Computed values

crystal; symmetry; observed; method; remark; result
K2MgH2F2; I4/mmm; -; PBEsol; -; "Hill shear modulus 21.68 GPa; isotropic Young's modulus in the Voigt–Reuss–Hill (VRH) scheme 53.66 GPa; second-order elastic constant C11 80.53 GPa; second-order elastic constant C12 20.02 GPa; second-order elastic constant C13 16.92 GPa"
Hf3CN2; P-3m1; -; PET-OMAD-S (machine-learned potential); -; "Hill shear modulus 164.6 GPa; isotropic Young's modulus in the Voigt–Reuss–Hill (VRH) scheme 405.3 GPa; second-order elastic constant C11 461.4 GPa; second-order elastic constant C12 134.0 GPa; second-order elastic constant C13 161.8 GPa; second-order elastic constant C33 424.9 GPa"
PdNiGe2; Pmn2_1; -; MACE-MPA-0 (machine-learned potential); -; "Hill shear modulus 44.24 GPa; isotropic Young's modulus in the Voigt–Reuss–Hill (VRH) scheme 118.1 GPa"
ScLaBiFeO6; R3; -; r2SCAN; not the ground state; "Hill shear modulus 63.62 GPa; isotropic Young's modulus in the Voigt–Reuss–Hill (VRH) scheme 163.2 GPa; second-order elastic constant C11 262.9 GPa; second-order elastic constant C12 122.5 GPa; second-order elastic constant C13 70.36 GPa; second-order elastic constant C33 145.7 GPa"
Li8SeS3O16; P1; -; SevenNet-0 (machine-learned potential); -; "Hill shear modulus 16.41 GPa; isotropic Young's modulus in the Voigt–Reuss–Hill (VRH) scheme 42.81 GPa; maximum zone-centre vibrational frequency of the computational cell 1122 cm⁻¹; Li2SO4–Li2SeO4 mixing energy (P21/c endmembers as reference) 2.252 meV per atom; Poisson's ratio (Voigt–Reuss–Hill average) 0.305; speed of sound (longitudinal, polycrystalline) 5.062 km/s"
Ni2PAs; C2/m; -; PET-OMat-S (machine-learned potential); -; "Hill shear modulus 49.81 GPa; isotropic Young's modulus in the Voigt–Reuss–Hill (VRH) scheme 134.1 GPa"
chromium(III) tantalate; Cmmm; CrTaO4 (alloy, P42/mnm): shear modulus 107 GPa, Young's modulus 268 GPa; PET-OMat-S (machine-learned potential); -; "Hill shear modulus 90.66 GPa; isotropic Young's modulus in the Voigt–Reuss–Hill (VRH) scheme 236.9 GPa; Poisson's ratio (Voigt–Reuss–Hill average) 0.306; speed of sound (longitudinal, polycrystalline) 6.677 km/s; aggregate shear-wave velocity VS 3.529 km/s; Debye temperature from elastic constants 523.5 K"
GeSn3Si2N8; Pm; -; PET-OMAD-S (machine-learned potential); -; "Hill shear modulus 29.25 GPa; isotropic Young's modulus in the Voigt–Reuss–Hill (VRH) scheme 82.22 GPa; maximum zone-centre vibrational frequency of the computational cell 942.6 cm⁻¹; GeSi5N8–GeSn5N8 mixing energy (Pm endmembers as reference) 65.17 meV per atom; Poisson's ratio (Voigt–Reuss–Hill average) 0.406; Vickers hardness HV from an empirical formula 4.416 GPa"
MnFe2Co; P4mm; -; MEAM (force field); -; "Hill shear modulus 64.43 GPa; isotropic Young's modulus in the Voigt–Reuss–Hill (VRH) scheme 172.4 GPa; second-order elastic constant C11 207.5 GPa; second-order elastic constant C12 167.6 GPa; second-order elastic constant C13 152.3 GPa; second-order elastic constant C33 241.3 GPa"
Ta4NbC5; R-3m; -; PET-OMAD-S (machine-learned potential); -; "Hill shear modulus 151.7 GPa; isotropic Young's modulus in the Voigt–Reuss–Hill (VRH) scheme 389.3 GPa; second-order elastic constant C11 493.7 GPa; second-order elastic constant C12 179.5 GPa; second-order elastic constant C13 228.3 GPa; second-order elastic constant C33 438.1 GPa"
In3GaSe3S; Pm; -; PET-OMat-S+D3(BJ) (machine-learned potential); -; "Hill shear modulus 13.78 GPa; isotropic Young's modulus in the Voigt–Reuss–Hill (VRH) scheme 35.41 GPa"
In4Ga4SSe7; Pm; -; SevenNet-0+D3(BJ) (machine-learned potential); -; "Hill shear modulus 13.74 GPa; isotropic Young's modulus in the Voigt–Reuss–Hill (VRH) scheme 36.10 GPa; Poisson's ratio (Voigt–Reuss–Hill average) 0.314"